Simulation summary

ordered Sn0.375Ge0.25Si0.375 [Cm] / r²SCAN / mass density 4.671 g/cm³ / ⟨d_NN⟩ 2.517 Å / length of lattice vector a 13.89 Å / b-axis length 4.193 Å / lattice constant c 7.259 Å / conventional-cell β 100.0 degrees
BSe [Fm-3m] / r²SCAN+rVV10 / mass density 5.769 g/cm³ / ⟨d_NN⟩ 2.347 Å / length of lattice vector a 4.693 Å / shortest interatomic distance involving B 2.347 Å
In2GaAlP4 [I-42m] / r²SCAN / mass density 4.075 g/cm³ / ⟨d_NN⟩ 2.426 Å / length of lattice vector a 5.669 Å / lattice constant c 11.42 Å / average of the 4 shortest interatomic distances from the P site 2.463 Å
La2PSe [P4/mmm] / r²SCAN / mass density 5.733 g/cm³ / ⟨d_NN⟩ 3.034 Å / length of lattice vector a 4.302 Å / lattice constant c 6.067 Å / average of the 6 shortest interatomic distances from the P site 3.039 Å
ordered CaS0.5Se0.5 [R3m] / r²SCAN / mass density 3.177 g/cm³ / ⟨d_NN⟩ 2.891 Å / length of lattice vector a 4.047 Å / lattice constant c 21.14 Å / average of the 6 shortest interatomic distances from the Ca site 2.927 Å
CaGaN [P4/mmm] / r²SCAN / mass density 4.185 g/cm³ / ⟨d_NN⟩ 2.159 Å / length of lattice vector a 3.504 Å / lattice constant c 4.000 Å / average of the 2 shortest interatomic distances from the Ga site 2.000 Å [lab value: CaGaN (phase not stated): density = 4.29 g/cm³ (tetragonal)]
SrTe2O6 [R3] / HSE06+D3 / mass density 5.372 g/cm³ / ⟨d_NN⟩ 1.981 Å / length of lattice vector a 5.959 Å / lattice constant c 13.23 Å / average distance d_avg from Te to the 3 nearest atoms 1.916 Å
c-BN, -2.4% strain applied along the [001] axis / r²SCAN / mass density 3.547 g/cm³ / ⟨d_NN⟩ 1.557 Å / shortest B nearest-neighbour distance 1.557 Å / maximum first-shell B–neighbour separation r_max 1.557 Å / mean transverse normal strain 0.463 % [lab value: unstrained BN (c-BN, F-43m): density = 3.487 g/cm³ (298 K)]
Hg2Sn4Se5Te [P3m1] / r²SCAN / mass density 7.241 g/cm³ / ⟨d_NN⟩ 2.972 Å / length of lattice vector a 4.263 Å / lattice constant c 20.37 Å / average of the 6 shortest interatomic distances from the Hg site 2.972 Å
BaCuGa [P4/nmm] / PBEsol (remark: doubtful) / mass density 5.838 g/cm³ / lattice constant c 8.115 Å
Zn2GeSiSb3P [P1] / HSE06 / mass density 5.069 g/cm³ / ⟨d_NN⟩ 2.435 Å / length of lattice vector a 5.916 Å / b-axis length 5.967 Å / lattice constant c 7.139 Å / average of the 4 shortest interatomic distances from the P site 2.363 Å
intermetallic CaNiLiGa [R3m] / r²SCAN / mass density 3.892 g/cm³ / ⟨d_NN⟩ 2.577 Å / length of lattice vector a 4.209 Å / lattice constant c 14.63 Å / average of the 11 shortest interatomic distances from the Ca site 3.105 Å
magnesium lithium nitride MgLiN [P42/mmc] / r²SCAN / mass density 2.189 g/cm³ / ⟨d_NN⟩ 1.934 Å / length of lattice vector a 3.565 Å / lattice constant c 5.402 Å / mean distance between the Li site and its first-shell neighbors 1.783 Å [lab value: MgLiN (antifluorite type): density = 2.41 g/cm³]
NiPdAg4 [Pmmm] / r²SCAN / mass density 10.55 g/cm³ / ⟨d_NN⟩ 2.755 Å / length of lattice vector a 2.820 Å / b-axis length 3.920 Å / lattice constant c 8.495 Å / average of the 12 shortest interatomic distances from the Ni site 2.777 Å
iron silicide FeSi [P6/mmm] / r²SCAN / mass density 5.415 g/cm³ / ⟨d_NN⟩ 2.389 Å / length of lattice vector a 4.781 Å / lattice constant c 3.900 Å / average of the 6 shortest interatomic distances from the Si site 2.390 Å [lab value: FeSi (P213): density = 6.17 g/cm³]
intermetallic Ir2PtZn4 [Cmmm] / r²SCAN / mass density 13.30 g/cm³ / ⟨d_NN⟩ 2.568 Å / length of lattice vector a 5.875 Å / b-axis length 8.458 Å / lattice constant c 4.225 Å / average of the 12 shortest interatomic distances from the Pt site 2.720 Å
Ge2BO3Br [P321] / r²SCAN / mass density 4.001 g/cm³ / ⟨d_NN⟩ 1.825 Å / length of lattice vector a 4.654 Å / lattice constant c 6.284 Å / average of the 3 shortest interatomic distances from the Ge site 2.049 Å
barium platinum tin silicide BaPtSnSi2 [I4mm] / r²SCAN / mass density 7.566 g/cm³ / ⟨d_NN⟩ 2.725 Å / length of lattice vector a 4.600 Å / lattice constant c 10.52 Å / mean Sn NN distance 2.785 Å / mean Si NN distance 2.470 Å
CGe2 [I41/amd] / r²SCAN / mass density 5.724 g/cm³ / ⟨d_NN⟩ 2.053 Å / length of lattice vector a 3.480 Å / lattice constant c 15.07 Å / average of the 4 shortest interatomic distances from the C site 2.053 Å
potassium lithium antimonide KLi2Sb [Fm-3m] / PBEsol / mass density 3.212 g/cm³ / ⟨d_NN⟩ 3.084 Å / length of lattice vector a 7.123 Å / average of the 8 shortest interatomic distances from the Li site 3.084 Å
Ta2Nb2Co4Si3Ge [I-42m] / HSE06 / mass density 8.948 g/cm³ / ⟨d_NN⟩ 2.405 Å / length of lattice vector a 5.587 Å / lattice constant c 11.18 Å / average distance d_avg from Si to the 4 nearest atoms 2.411 Å / average distance d_avg from Ge to the 4 nearest atoms 2.446 Å
B3Al2N3P2 [R3m] / r²SCAN / mass density 2.999 g/cm³ / ⟨d_NN⟩ 1.756 Å / length of lattice vector a 2.841 Å / mean distance between the B site and its first-shell neighbors 1.691 Å
Cu / PBEsol / mass density 9.290 g/cm³ / ⟨d_NN⟩ 2.523 Å / length of lattice vector a 3.568 Å / average of the 12 shortest interatomic distances from the Cu site 2.523 Å [lab value: density = 8.9 g/cm³ (fcc), a = 3.62 Å (fcc, 300 K)]
SnZn4S5 [Imm2] / HSE06 / mass density 4.055 g/cm³ / ⟨d_NN⟩ 2.386 Å / length of lattice vector a 3.867 Å / b-axis length 20.78 Å / lattice constant c 5.509 Å / mean distance between the S site and its first-shell neighbors 2.402 Å
lithium silver strontium arsenide LiAg3Sr4As4 [I-42m] / HSE06 / mass density 5.565 g/cm³ / ⟨d_NN⟩ 2.937 Å / length of lattice vector a 6.307 Å / lattice constant c 14.71 Å / average distance d_avg from Li to the 4 nearest atoms 2.784 Å / average distance d_avg from Ag to the 4 nearest atoms 2.827 Å
Rb2AgNbO4 [I-42m] / PBEsol / mass density 4.512 g/cm³ / ⟨d_NN⟩ 2.132 Å / length of lattice vector a 5.128 Å / lattice constant c 12.20 Å / average of the 4 shortest interatomic distances from the Ag site 2.369 Å
ordered Ga0.2Al0.8Sb [Imm2] / r²SCAN / mass density 4.449 g/cm³ / ⟨d_NN⟩ 2.668 Å / length of lattice vector a 4.366 Å / b-axis length 21.81 Å / lattice constant c 6.164 Å / average of the 4 shortest interatomic distances from the Sb site 2.671 Å
Ge2TeSe4S2 [C2] / r²SCAN+rVV10 / mass density 5.020 g/cm³ / ⟨d_NN⟩ 2.511 Å / length of lattice vector a 6.305 Å / b-axis length 11.02 Å / lattice constant c 6.223 Å / conventional-cell β 92.18 degrees
copper cobalt hafnium selenide Cu2CoHfSe4 [I-42m] / PBEsol / mass density 6.541 g/cm³ / ⟨d_NN⟩ 2.382 Å / length of lattice vector a 5.588 Å / lattice constant c 11.06 Å / average of the 4 shortest interatomic distances from the Hf site 2.537 Å
TiOsIrIn [F-43m] / r²SCAN / mass density 14.45 g/cm³ / ⟨d_NN⟩ 2.730 Å / length of lattice vector a 6.305 Å / average of the 8 shortest interatomic distances from the Os site 2.730 Å
Pb3Cl3I2Br [R3] / r²SCAN+rVV10 / mass density 5.558 g/cm³ / ⟨d_NN⟩ 2.984 Å / length of lattice vector a 7.669 Å / lattice constant c 18.68 Å / average distance d_avg from I to the 3 nearest atoms 3.220 Å / average distance d_avg from Br to the 3 nearest atoms 3.047 Å
LuAgSn [P63mc] / r²SCAN / mass density 9.755 g/cm³ / ⟨d_NN⟩ 2.852 Å / length of lattice vector a 4.655 Å / lattice constant c 7.286 Å / average of the 14 shortest interatomic distances from the Lu site 3.318 Å [lab value: a = 4.635, c = 7.232 Å (Guinier X-ray powder diffraction)]